DFT results

With r²SCAN, we obtain for hexagonal lanthanum oxide(0001) surface (18.1 Å slab) (remark: doubtful: it includes the strain energy of another functional's geometry) a surface energy of 0.77 J/m².
Calculations on CdSnSbBi(11-20) surface (space group No. 160) (7.0 Å slab) with PBE+D3(BJ) yield a density of states within about 0.2 eV of the Fermi level of 0.525 states/eV per atom.
Calculations on NiZnInSb (space group No. 156) with GGA-PBE yield a theoretical band gap of 0.00 eV.
With GGA-PBE, we obtain for PtPdSi2(100) surface (space group No. 31) (5.4 Å slab) a mean distance to the nearest neighbour of 2.401 Å, a distance between the film's outermost nuclei of 3.391 Å and a shortest distance between two atoms of 2.384 Å.
In experiments on bulk ZrTiO4 (alloy, Pbcn), the band gap is 3.65 eV (diffuse reflectance at room temperature). With r²SCAN, we obtain for zirconium titanate(010) surface (space group No. 18) (5.1 Å slab) a theoretical band gap of 3.32 eV.
With GGA-PBEsol, we obtain for boron nitride(110) surface (space group No. 216) (5.1 Å slab) an ionization potential of 6.52 eV.
With DFT-LDA, we obtain for a Pb dopant on a Bi site (Pb_Bi) in ZnBi (space group No. 61) (12.5% Pb doping) a density of states within about 0.4 eV of the Fermi level of 0.286 states/eV per atom.
Calculations on K4SnSiO6 (space group No. 11) with SevenNet-0+D3(BJ) (machine-learned potential) yield a formation energy of -2.04 eV per atom.
With GGA-PBEsol, we obtain for a neutral P vacancy (site 3 of 4) in InGa3Al2P6 (space group Pmm2) (24-atom cell) a mean outward shift of the defect site's first shell of neighbours of -0.203 Å and a largest shift of a host atom of 0.353 Å.
Calculations on InScAl2O6(001) surface (space group No. 14) (5.1 Å slab) with GGA-PBE yield a surface energy of 0.92 J/m².
With GGA-PBEsol, we obtain for CuAuSn(001) surface (space group No. 139) (12.8 Å slab) (remark: doubtful: the k-mesh, or the interpolation on it, may be too coarse) a density of states within about 0.2 eV of the Fermi level of 0.411 states/eV per atom.
With GGA-PBEsol, we obtain for a neutral Al vacancy in B2 PtAl (space group Pm-3m) (32-atom cell) a mean outward shift of the defect site's first shell of neighbours of 0.085 Å and a largest shift of a host atom of 0.106 Å.
Calculations on Sr4TeSe3 (space group No. 221) with GGA-PBEsol yield a density of 4.704 g/cm³, a mean distance to the nearest neighbour of 3.160 Å, a lattice constant a of 6.319 Å, a mean distance from Te to its 6 nearest neighbours of 3.160 Å and a mean distance from Se to its 6 nearest neighbours of 3.160 Å.
With optB88-vdW, we obtain for Ag2Cd(001) surface (space group No. 71) (9.0 Å slab) a density of states within about 0.2 eV of the Fermi level of 0.273 states/eV per atom.
With GGA-PBE, we obtain for molybdenum a density of states within about 0.2 eV of the Fermi level of 0.629 states/eV per atom and a mean Fermi velocity of 7.964 10⁵ m/s.
Calculations on a thin (010)-oriented layer of GaAl2P3 (approximately 12 Å thick, {110} in cubic notation) with HSE06@PBE yield a theoretical band gap of 1.96 eV.
Calculations on C substituting for N (next to 3 Sn and 1 Zr) in Zr3Sn3N8 (space group R-3m) (1 in 16) with WC (remark: doubtful: it includes the strain energy of another functional's geometry) yield a substitution energy of 3.79 eV.
Calculations on 1T-TiTe2 (space group P-3m1) with vdW-DF-cx yield a density of states within about 0.2 eV of the Fermi level of 0.474 states/eV per atom and a mean Fermi velocity of 4.563 10⁵ m/s.
Calculations on AuGaGeTe2Se2 (space group No. 5) with HSE06@PBE yield a theoretical band gap of 0.88 eV.
With MACE-MPA-0 (machine-learned potential), we obtain for NbTaC2(110) surface (space group No. 123) (6.7 Å slab) a surface energy of 1.81 J/m².
Calculations on L12 Pd3Au(111) surface (9.1 Å slab) with GGA-PBEsol yield a work function of 5.44 eV.
Calculations on a Cu dopant on a Pd site (Cu_Pd) in PtPdSi (space group No. 119) (1 out of 8) with GGA-PBE (remark: doubtful) yield a substitution energy of 1.05 eV.
Calculations on Mo2Pt2SSe4Te3 (space group No. 6) with rev-vdW-DF2 yield a volume of 22.6 Å³ per atom.
With GGA-PBE, we obtain for O substituting for N (site 2 of 2) in beta-Si3N4 (space group P63/m) (1 in 24) a lattice constant a of 7.629 Å, a lattice constant c of 2.964 Å, a mean distance from the doped site to its 3 nearest neighbours of 1.817 Å and a change in volume per atom of 0.483 %.
With GGA-PBEsol, we obtain for ZnIn2TeSe3 (space group No. 8) a hole mass (harmonic mean over directions) of 0.185 m_e and an energy of mixing from ZnIn2Se4 and ZnIn2Te4 in the I-42m structure of 6.661 meV/atom.
Calculations on Cd2HgTe3 (space group No. 6) with r²SCAN yield a volume of 35.4 Å³ per atom.
Experiment gives bulk ZnSnO3 (R-3) an optical gap of 3.7 eV (at an unstated temperature, by optical absorption). With HSE06@PBE, we obtain for zinc metastannate(100) surface (space group No. 12) (6.3 Å slab) a theoretical smallest direct gap of 2.244 eV.
Calculations on a Si dopant on a Ga site (Si_Ga) (next to 1 As, 1 P and 2 Sb) in Ga2Al4As2PSb3 (space group No. 6) (1 out of 4) with GGA-PBEsol (remark: doubtful) yield a substitution energy of 1.09 eV.
With DFT-LDA, we obtain for a Ni dopant on a vanadium site (Ni_V) in divanadium hydride (space group No. 141) (12.5% Ni doping) a density of states within about 0.4 eV of the Fermi level of 0.695 states/eV per atom.
With GGA-PBE, we obtain for a neutral H interstitial in AlSb (space group F-43m) (32-atom cell) a largest shift of a host atom of 0.664 Å.
Measurements on SrZnPF (P4/nmm) find a = 4.032, c = 9.011 Å (diffraction). With GGA-PBE, we obtain for SrZnPF (space group No. 129) a lattice constant a of 4.045 Å, a lattice constant c of 9.072 Å, a density of 4.541 g/cm³, a mean distance to the nearest neighbour of 2.493 Å and a shortest distance between two atoms of 2.486 Å.
Calculations on cesium hexafluorosilicate (space group No. 225) with AM05 yield a mean electron effective mass of 0.51 electron masses.